Calculated properties

SnSi4C7 (space group P-6)
functional: GFN1-xTB (tight binding)
remark: without LO-TO splitting
highest optical phonon frequency at Γ: 1122 cm⁻¹

Cd3Hg2S3Se2 (space group R3m), under biaxial strain of -1% in the (0001) plane
functional: r2SCAN meta-GGA
remark: without LO-TO splitting
highest optical phonon frequency at Γ: 288 cm⁻¹

Sr2HfZrO6 (space group Amm2)
functional: MACE-MPA-0 (machine-learned potential)
remark: without LO-TO splitting
highest optical phonon frequency at Γ: 783 cm⁻¹

PbGe2S3 (space group Immm)
functional: MACE-MPA-0 (machine-learned potential)
remark: without LO-TO splitting
highest optical phonon frequency at Γ: 209 cm⁻¹

CdZnO2 (space group R3m), uniaxial [0001] strain of +1%
functional: PET-OMat-S (machine-learned potential)
remark: without LO-TO splitting
highest optical phonon frequency at Γ: 512 cm⁻¹

Ba2FeNbO6 (space group P4/mmm)
functional: SevenNet-l3i5 (machine-learned potential)
remark: without LO-TO splitting
highest optical phonon frequency at Γ: 665 cm⁻¹

SnSrTi2O6 (space group Amm2)
functional: SevenNet-l3i5 (machine-learned potential)
remark: without LO-TO splitting
highest optical phonon frequency at Γ: 662 cm⁻¹

InPbAsI2 (space group P-6m2)
functional: optB88-vdW
remark: without LO-TO splitting
highest optical phonon frequency at Γ: 238 cm⁻¹

In2PAs (space group P-4m2), under biaxial strain of +2.4% in the (001) plane
functional: DFT (PBEsol)
remark: without LO-TO splitting
highest optical phonon frequency at Γ: 287 cm⁻¹

Hg2SSe (space group R3m), in the unit cell of Cd2SSe
functional: MACE-MPA-0 (machine-learned potential)
remark: without LO-TO splitting
highest optical phonon frequency at Γ: 230 cm⁻¹

HfWSe5 (space group I4mm)
functional: PET-MAD-S 1.6 (machine-learned potential)
remark: without LO-TO splitting
highest optical phonon frequency at Γ: 313 cm⁻¹

Cs2AgGaF6 (space group Fm-3m)
functional: DFT (PBEsol)
remark: without LO-TO splitting
highest optical phonon frequency at Γ: 494 cm⁻¹

Ca2FeTeO6 (space group Fm-3m)
functional: SevenNet-l3i5 (machine-learned potential)
remark: without LO-TO splitting
highest optical phonon frequency at Γ: 735 cm⁻¹

zinc-blende CdSe (space group F-43m), under biaxial strain of -0.75% in the (111) plane
functional: PBE+D4
remark: without LO-TO splitting
highest optical phonon frequency at Γ: 172 cm⁻¹
lab value: unstrained CdSe (zincblende, F-43m): zone-centre TO phonon 169 cm⁻¹ (300 K)

B2 RhAl (space group Pm-3m)
functional: PET-OMAD-S (machine-learned potential)
remark: without LO-TO splitting
highest optical phonon frequency at Γ: 281 cm⁻¹

zinc-blende GaN (space group F-43m), uniaxial [111] strain of +1.5%
functional: Stillinger-Weber (force field)
remark: without LO-TO splitting
highest optical phonon frequency at Γ: 862 cm⁻¹
lab value: unstrained GaN (F-43m): highest zone-centre phonon 552 cm⁻¹